DFT results

* Ta3O7F in Cmmm, (010) facet, film thickness 16.0 Å: HSE06 ionization energy 6.55 eV
* ScPd2Cu in I4/mmm, (100) facet, film thickness 6.0 Å: r2SCAN+SOC calculated band gap 0.00 eV
* Li3ClI2 in Imm2, Va(Cl) (q = 0) defect, 30-atom supercell, referenced to the pure elements: HSE06 defect formation energy 4.78 eV
* BaSr2Zn in P4mm, (110) surface, 8.5 Å film: r2SCAN (remark: doubtful) density of states within about 0.2 eV of the Fermi level 1.324 states/eV per atom
* KBiSTe in R3m: LDA calculated smallest direct gap 1.373 eV
* TiAu3Zn2 in P4/mmm: r2SCAN energy of formation -0.33 eV/atom
* Pb3Sn2SeTe4 in Cm: r2SCAN lattice constant a 7.833 Å, lattice constant b 4.526 Å, lattice constant c 18.67 Å
* CsMgAgSe2 in C2/m, Va(Se) (q = 0) defect, cell size N_atoms = 30: r2SCAN mean outward shift of the defect site's first shell of neighbours -0.258 Å, largest shift of a host atom 0.734 Å
* CsTlCu2Cl4 in I222: PBEsol (remark: doubtful) mean electron mass 1.17 m_e
* Mg7In2 in P-31m, (10-10) surface, 9.5 Å film: HSE06 calculated band gap 0.00 eV
* ordered In0.5Al1.5NP in P3m1, (11-20) facet, film thickness 8.8 Å: HSE06 electron affinity 3.89 eV
* TaNb4Si3 in C2/c: r2SCAN+SOC density of states within about 0.4 eV of the Fermi level 0.507 states/eV per atom
* ordered Mg0.25Zn0.75O in C2/m, (001) facet, film thickness 11.1 Å: HSE06 ionization energy 6.79 eV
* PtNi3GeSi3 in R3, Pd substituting for Pt, 1 in 4: r2SCAN+rVV10 density of states within about 0.4 eV of the Fermi level 0.366 states/eV per atom
* CsRbPdSe2 in Imm2, (010) facet, film thickness 19.0 Å: LDA ionization energy 4.04 eV
* Sr3AlO4H in I4/mcm, Va(Al) (q = 0) defect, cell size N_atoms = 36: rVV10 net spin moment of the cell 2.999 μB, largest spin moment on one atom 0.554 μB
* Cu3TaS3Te in R3m, O(i) (q = 0) defect, 32-atom supercell, referenced to the pure elements: r2SCAN defect formation energy -0.71 eV
* Sn11Si in C2: HSE06 mean distance from Si to its 4 nearest neighbours 2.660 Å, mean distance from Sn to its 4 nearest neighbours 2.852 Å
* Hf4BC3 in Pm-3m, N(B) defect, 1 of 4 replaced: r2SCAN lattice constant a 4.658 Å, mean distance from the doped site to its 6 nearest neighbours 2.296 Å, change in volume per atom -1.126 %
* Sr2AgGa3Ge4 in P-4m2, neutral Ag-on-Ga antisite (5-fold site), 30-atom cell: r2SCAN mean outward shift of the defect site's first shell of neighbours 0.031 Å, largest shift of a host atom 0.079 Å
* Ir2RhPt in P4/mmm: optB88-vdW density of states within about 0.4 eV of the Fermi level 1.308 states/eV per atom
* 1T''-VTe2, two-dimensional (2D) nanosheet, 2 monolayers: rMS-RPBEl (remark: doubtful) work function 4.64 eV; vs experiment: VTe2 (P-3m1): work function 4.7 eV (film, 1 layer, (001) face, 300 K, synchrotron photoemission)
* Lu3ScH4O4Se4 in Cm: AM05 hole mass (harmonic mean over directions) 0.682 m_e
* Sn3Ge3Se5Te in P3m1, Bi(Sn) defect (site 2 of 3), 1 of 9 replaced: SevenNet-0 (machine-learned potential) substitution energy 0.32 eV